Simulation summary

crystal & space group & system & lab value & functional & result \\
\hline
Cr2SbCl & No. 166 & - & - & PET-OMat-S (machine-learned potential) & lowest optical phonon at the zone centre (negative if imaginary) -45.41 cm⁻¹ \\
NaNbO3 & Pna21 & +3% biaxial strain in the (001) plane, other dimensions held & unstrained NaNbO3 (Pbcm): smallest direct gap = 4.45 eV (295 K, spectroscopic ellipsometry) & PBE0@PBE & theoretical smallest direct gap 5.202 eV \\